Relaxed structures from a DFT study of β-Ga2O3 (C2/m) with Lu on 1.67% of the Ga sites (6.3×10²⁰ cm⁻³); periodic array of neutral dopants, site beside 6 O, at the undoped r2SCAN lattice

They can include metastable forms, forms that only their symmetry keeps from distorting, and reference structures, such as a clean host or a free molecule. Many lattices were held, and may come from another functional.

A doped cell (59 Ga, 1 Lu and 90 O atoms), relaxed in r2SCAN on the undoped crystal's lattice:
150
Lattice="7.5168 7.5993 -5.6385 7.5168 -7.5993 -5.6385 -10.8679 0 -5.6456" pbc="T T T"
Ga 4.862 -0.002 -15.252
O 1.586 -0.003 -14.715
O 5.338 -0.005 -13.483
Ga 2.059 3.033 -12.952
Ga 2.064 -3.037 -12.944
Ga 2.064 -0.003 -12.944
O 3.067 -1.52 -12.666
O 9.201 -0.004 -12.661
O 3.059 1.515 -12.662
Ga -1.139 -3.035 -12.329
Ga 4.971 -1.52 -12.324
Ga -1.139 -0.005 -12.329
Ga 11.11 -0.002 -12.335
Ga 4.968 1.515 -12.329
Ga -1.131 3.022 -12.314
O 0.741 -3.036 -11.63
O 6.868 -1.52 -11.636
O 0.741 -0.004 -11.63
O 12.991 -0.002 -11.612
O 6.871 1.498 -11.635
O 0.743 3.029 -11.623
O -1.312 -4.553 -10.925
O 4.807 -3.034 -10.932
O -1.313 -1.52 -10.932
O 10.94 -1.52 -10.938
O 4.807 -0.006 -10.932
O -1.312 1.513 -10.925
O 10.94 1.516 -10.926
O 4.801 3.02 -10.933
O -1.327 4.566 -10.927
Ga 0.574 -4.557 -10.228
Ga 6.705 -3.023 -10.242
Ga 0.573 -1.52 -10.235
Ga 12.819 -1.52 -10.222
Ga 6.705 -0.017 -10.242
Ga 0.574 1.517 -10.228
Ga 12.817 1.519 -10.227
Ga 6.707 2.983 -10.239
Ga 0.557 4.555 -10.233
O -3.658 -6.087 -9.905
O 2.479 -4.556 -9.899
O -3.64 -3.039 -9.911
O 8.616 -3.035 -9.905
O 2.478 -1.52 -9.901
O -3.64 -0.001 -9.911
O 8.616 -0.005 -9.905
O 2.479 1.516 -9.899
O -3.658 3.047 -9.905
O 8.63 3.048 -9.886
O 2.457 4.538 -9.899
O -3.649 6.079 -9.931
Ga 3.482 -6.074 -9.616
Ga -2.654 -4.568 -9.629
Ga 3.48 -3.038 -9.62
Ga -2.639 -1.52 -9.619
Ga 9.619 -1.52 -9.616
Ga 3.48 -0.002 -9.62
Ga -2.654 1.529 -9.629
Ga 9.613 1.513 -9.612
Ga 3.482 3.035 -9.616
Ga -2.655 4.562 -9.613
Ga 3.412 6.079 -9.634
O 0.192 -6.075 -9.073
O -5.932 -4.556 -9.089
O 6.347 -4.518 -9.077
O 0.207 -3.038 -9.081
O -5.929 -1.52 -9.094
O 6.336 -1.52 -9.078
O 0.207 -0.002 -9.081
O -5.932 1.516 -9.089
O 6.347 1.479 -9.077
O 0.192 3.036 -9.073
O -5.93 4.562 -9.077
O 0.205 6.079 -9.077
O 6.282 4.383 -8.982
O -2.2 -4.575 -7.856
O -2.2 1.535 -7.856
O 3.959 6.079 -7.87
O 3.938 -6.076 -7.84
O 10.1 -4.551 -7.841
O 3.951 -3.035 -7.848
O -2.168 -1.52 -7.846
O 10.097 -1.52 -7.844
O 3.951 -0.004 -7.848
O 10.1 1.511 -7.841
O 3.938 3.036 -7.84
O 10.122 4.542 -7.806
O -2.179 4.565 -7.845
Ga 0.689 -6.081 -7.306
Ga 6.825 -4.55 -7.308
Ga 0.685 -3.055 -7.313
Ga -5.456 -1.52 -7.315
Ga 6.82 -1.52 -7.31
Ga 0.685 0.015 -7.313
Ga -5.458 1.527 -7.313
Ga 6.825 1.51 -7.308
Ga 0.689 3.041 -7.306
Ga 0.682 6.079 -7.306
Ga 6.823 4.513 -7.244
O 7.801 6.079 -7.092
O 7.84 -6.051 -6.98
O 1.69 -4.566 -7.017
O -4.465 -3.047 -7.044
O 7.824 -3.033 -7.016
O 1.661 -1.52 -6.995
O -4.465 0.007 -7.044
O 7.824 -0.007 -7.016
O 1.69 1.526 -7.017
O -4.457 3.044 -7.024
O 7.84 3.011 -6.98
O 1.684 4.564 -7.022
Ga 3.6 -4.561 -6.691
Ga -2.56 -3.053 -6.705
Ga -8.664 -1.52 -6.689
Ga 3.589 -1.52 -6.691
Ga -2.56 0.013 -6.705
Ga -8.648 1.537 -6.675
Ga 3.6 1.521 -6.691
Ga -2.549 3.045 -6.69
Ga 3.593 4.561 -6.697
O 5.494 -4.569 -6
O -0.664 -3.136 -6.037
O -6.775 -1.52 -5.988
O 5.49 -1.52 -6.002
O -0.664 0.096 -6.037
O -6.774 1.531 -5.985
O 5.494 1.529 -6
O -0.646 3.062 -5.996
O 5.474 4.561 -5.973
O 3.457 -3.057 -5.307
O -2.822 -1.52 -5.344
O -8.844 -0.007 -5.288
O 3.457 0.017 -5.307
O -2.716 1.539 -5.295
O 3.424 3.043 -5.288
Ga 5.332 -3.04 -4.608
Ga -6.96 0.004 -4.595
Ga 5.332 0 -4.608
Ga -0.81 1.577 -4.6
Ga 5.3 3.041 -4.589
Lu -0.794 -1.52 -4.503
O -5.06 0.021 -4.261
O 1.276 -1.52 -4.217
O 1.113 1.511 -4.247
Ga 2.096 3.046 -3.974
Ga 2.19 -3.074 -3.949
Ga 2.19 0.034 -3.949
O -1.235 0.177 -3.344
O 2.605 0.017 -2.167
Ga -0.694 0.047 -1.605
